First-principles data

4H-tin disulfide (P6₃mc, no. 186) was studied in evGW0@r²SCAN, where its calculated band gap equals 2.6 eV. As measured, it has a band gap of 2.22 eV (4-layer polytype, optical absorption).
Within PET-OMat-S (machine-learned potential), tungsten tin oxide (WSnO₄) (Pnna, no. 52) (+1.5% biaxial strain in (001), no Poisson relaxation) is found to have an energy relative to the unstrained cell of 4.001 meV/atom and a mean in-plane stress, positive in tension of 2.848 GPa.
silver aluminium sulfide (AgAlS₂) (R3̄m, no. 166) (-3.6% [11̄00] uniaxial strain, lateral dimensions fixed) was studied in r²SCAN50, where its calculated band gap equals 4.9 eV. In the lab, unstrained AgAlS2 (chalcopyrite, I-42d) shows a band gap of 3.13 eV.
Within WC, SrNiAu₂ intermetallic (R3m, no. 160) is found to have a density of states within about 0.2 eV of the Fermi level of 0.552 states/eV per atom and a mean Fermi velocity of 5.054 10⁵ m/s.
Within DFT (PBEsol), scandium indium nitride (ScInN₂) (Pmmn, no. 59) is found to have a calculated band gap of 1.7 eV.
SrMg₅N₂Sb₂ (I4/mmm, no. 139) was studied in r2SCAN meta-GGA, where its mean lattice thermal conductivity at 300 K equals 3.903 W/(m K), its lattice thermal conductivity across the c axis at 300 K equals 4.229 W/(m K), its lattice thermal conductivity along the c axis at 300 K equals 3.251 W/(m K) and its mean lattice thermal conductivity at 300 K with a single isotope of each element equals 3.940 W/(m K).
indium gallium antimonide (In₂Ga₅Sb₇) (R3m, no. 160) was studied in r2SCAN meta-GGA (remark: without LO-TO splitting), where its highest zone-center phonon frequency equals 219 cm-1.
Within vdW-DF3-opt1, beta-lead dioxide (biaxially strained by -1.2% in the (100) plane) is found to have an energy relative to the unstrained cell of -0.392 meV/atom and a mean in-plane stress, positive in tension of -0.940 GPa.